At the r2SCAN+SOC level, a freestanding sheet of ScOI shows a calculated largest E_g near the Fermi energy of 2.188 eV and a calculated energy gap between occupied and unoccupied states of 2.188 eV.
At the hybrid DFT (HSE06) level, a mercury-for-cadmium substitution (Hg_{Cd}) in wurtzite-stannite CdCu2GeS4 (Pmn21, orthorhombic) (12.5% Hg doping) shows a calculated largest E_g near the Fermi energy of 1.637 eV and a calculated energy gap between occupied and unoccupied states of 1.637 eV. As measured, undoped CdCu2GeS4 (Pmn21) has a band gap of 2.04 eV (powder, external quantum efficiency edge).